AM05 run on Mg₃ZnSeTe₃ (R3m) finished: average electron effective mass = 0.16 mₑ
r²SCAN+D3(BJ) run on Al4Se3S (Cm), on the lattice of Ga4Se3S (remark: doubtful) finished: average electron effective mass = 0.44 mₑ
DFT-PBE run on Pb₂LaNbO₆ (Fm3̄m) finished: average electron effective mass = 0.28 mₑ
DFT (LDA) run on SnO (Cmce) finished: average electron effective mass = 0.26 mₑ
mBJ run on CdZnIn₄O₈ (F4̄3m), 20 GPa finished: average electron effective mass = 0.33 mₑ
DFT-PBE run on ScYAl₂O₆ (P3̄m1) finished: average electron effective mass = 0.42 mₑ
DFT-PBE run on InGaP₂ (P3m1), ε_biax = -2.25% in the (101̄0) plane finished: average electron effective mass = 0.09 mₑ [experimental value: InGaP2 (alloy, F-43m): electron mass = 0.092 m_e (film, optically detected cyclotron resonance)]
DFT-PBEsol run on T2-phase NaNbO₃ (remark: doubtful) finished: average electron effective mass = 0.40 mₑ
DFT (LDA) run on In2O3 (Pbcn), +1.5% biaxial strain in the (001) plane, other dimensions held finished: average electron effective mass = 0.12 mₑ [experimental value: unstrained In2O3 (Ia-3): electron mass = 0.3 m_e (crystalline)]
DFT (LDA) run on GeSiS₄ (I4̄) finished: average electron effective mass = 0.62 mₑ
DFT (LDA) run on moschelite (HgI) (I4/mmm), 2 GPa finished: average electron effective mass = 0.16 mₑ
DFT-PBE run on Cd₂MnS₂Se (P3m1) (remark: not the ground state) finished: average electron effective mass = 0.08 mₑ